First-principles data

We ran MACE-MPA-0 (machine-learned potential) on monoclinic HfZr2GeSi2N8 (space group No. 8) and found that its polycrystalline shear modulus in the Voigt-Reuss-Hill approximation is 72.18 GPa and its Young's modulus (Voigt–Reuss–Hill average) is 183.4 GPa.
When rutile germanium(IV) oxide (space group No. 136) (under biaxial strain of +2.4% in the (001) plane) is calculated with DFT (PBE), the strain energy per atom is 9.112 meV atom⁻¹ and the direction-averaged in-plane stress σip (positive for tension) is 6.248 GPa.
We ran PET-OMat-S (machine-learned potential) on orthorhombic ordered Mg0.25Zn0.75Te (space group No. 38) (under biaxial strain of +1.5% in the (001) plane) and found that its strain energy per atom is 2.060 meV atom⁻¹ and its direction-averaged in-plane stress σip (positive for tension) is 0.711 GPa.
When orthorhombic VFeKF6 (space group No. 74) is calculated with PBE+U, the magnetic moment is 0.00 μB/atom.
We ran MACE-MPA-0 (machine-learned potential) on monoclinic cobalt monogermanide and found that its atomic volume is 13.2 A^3/atom.
We ran DFT (PBE) on monoclinic Ni3PdSi4 (space group No. 6) (under biaxial strain of +1.5% in the (100) plane) and found that its distance from silicon to the furthest atom in its first coordination sphere is 2.779 Å and its ε⊥ (normal to the (100) plane) is -1.160 %.
When rhombohedral ZnSiN2 (zinc silicon nitride) (space group No. 160) is calculated with DFT (PBE) (remark: doubtful), the orientationally averaged electronic relative permittivity εr,∞ is 6.301.
When monoclinic MnHgS2 (space group No. 8) is calculated with DFT (PBEsol), the formation energy is -0.32 eV/atom.
We ran PBE+D3(BJ) on orthorhombic ordered Mg0.5Zn0.5O (space group No. 46) and found that its formation energy is -2.06 eV/atom.
When orthorhombic PtCo2Fe3 (space group No. 65) is calculated with DFT (PBE), the magnetic moment is 2.07 μB/atom.
We ran r2SCAN meta-GGA on rhombohedral RhLiF6 (space group No. 148) and found that its calculated E_gap is 0.00 eV.
When antifluorite Li2Te (space group Fm-3m) is calculated with DFT (PBEsol) (remark: without LO-TO splitting), the top zone-centre optical mode is 305 cm⁻¹.
We ran DFT (PBE) on tetragonal PdRhFe2 (space group No. 123) (remark: not the ground state) and found that its D(E) averaged from about 0.2 eV below to about 0.2 eV above EF is 1.061 states/eV per atom, its Fermi velocity averaged over the Fermi surface is 3.196 10⁵ m/s, its spin polarization ratio near the Fermi energy is -30.95 % and its maximum local spin moment is 2.937 Bohr magnetons.
We ran MACE-MPA-0 (machine-learned potential) on rhombohedral GaScO3 (space group No. 155) and found that its elastic stiffness coefficient c44 is 68.34 GPa, its Poisson's ratio (Voigt–Reuss–Hill average) is 0.311, its longitudinal acoustic velocity (polycrystalline average) is 7.536 km/s, its aggregate shear-wave velocity VS is 3.943 km/s and its ΘD (elastic) is 590.6 K.
We ran r2SCAN meta-GGA on monoclinic Ni3CoGe2Si2 (space group No. 6) and found that its formation energy is -0.34 eV/atom.
When monoclinic Al6GaNAs6 (space group No. 8) is calculated with GFN1-xTB (tight binding), the atomic volume is 20.1 A^3/atom.
When orthorhombic PdSi4 (space group No. 68) is calculated with PET-OMAD-S (machine-learned potential), the atomic volume is 15.0 A^3/atom.
We ran LAK on orthorhombic Hf3GeO8 (space group No. 25) and found that its calculated E_gap is 2.71 eV.
When rhombohedral PbBaO2 (space group No. 166) is calculated with r2SCAN+rVV10, the incompressibility is 45 GPa.
We ran DFT (PBE) on Heusler AlFe2Mn (space group No. 225) (at the lattice parameters of VFe2Al) (remark: doubtful) and found that its D(E) averaged from about 0.2 eV below to about 0.2 eV above EF is 0.446 states/eV per atom and its spin polarization ratio near the Fermi energy is 84.84 %.
We ran MACE-MPA-0 (machine-learned potential) on monoclinic GaCd2CuSe4 (space group No. 8) and found that its formation energy is -0.51 eV/atom.
When trigonal PtRb2C2 (space group No. 164) (at the lattice parameters of K2PtC2) is calculated with DFT (PBE) (remark: doubtful), the static εr is 10.8.
When zinc-blende Si0.5Ge0.5 (space group No. 216) is calculated with AM05, the formation energy is 0.02 eV/atom.
We ran WC on V2Ir3Cu3 (space group P-4m2) (at 5 GPa) and found that its D(E) averaged from about 0.2 eV below to about 0.2 eV above EF is 0.926 states/eV per atom, its spin polarization ratio near the Fermi energy is 28.74 % and its maximum local spin moment is 0.698 Bohr magnetons.
When hexagonal WTiGe (space group No. 189) (P = 3 GPa) is calculated with DFT (PBE), the atomic volume is 15.7 A^3/atom.
We ran mBJ on tetragonal SnHfSr2O6 (space group No. 87) and found that its calculated smallest valence-to-conduction band gap at the same k-point is 5.479 eV.
We ran HSE06@PBE on tetragonal yttrium oxide chloride (space group No. 129) (under biaxial strain of +1.5% in the (110) plane) and found that its calculated smallest valence-to-conduction band gap at the same k-point is 6.681 eV.
We ran DFT (PBE) on cotunnite-type strontium dihydride and found that its length of lattice vector a is 6.365 Å, its unit-cell edge length b is 3.859 Å, its cell length c is 7.304 Å, its calculated density is 3.319 g/cm³, its mean nearest-neighbour (NN) spacing is 2.477 Å and its shortest H nearest-neighbour distance is 2.424 Å. In the lab, it shows a = 6.382, b = 3.874, c = 7.322 Å (powder X-ray diffraction, on the paper's own axes) and a density of 3.26 g/cm³ (orthorhombic).
We ran SevenNet-l3i5 (machine-learned potential) on HfVTi2O8 (space group Cmmm) and found that its lowest optical phonon frequency at Γ (imaginary shown as negative) is -86.78 cm⁻¹.
We ran r2SCAN meta-GGA on BeCd4Se2Te3 (space group Cm) (+2% uniaxial strain along [001]) and found that its strain energy per atom is 1.167 meV atom⁻¹ and its uniaxial stress (tension positive) is 0.680 GPa.
When B2 RuAl (space group Pm-3m) is calculated with PBE+SOC, the D(E) averaged from about 0.2 eV below to about 0.2 eV above EF is 0.747 states/eV per atom.
We ran rigid-ion Morse (force field) on tetragonal BaTiO3 (space group P4mm) (+1.6% uniaxial strain along [001], other dimensions held) (remark: doubtful) and found that its strain energy per atom is 2.236 meV atom⁻¹ and its uniaxial stress (tension positive) is 3.381 GPa.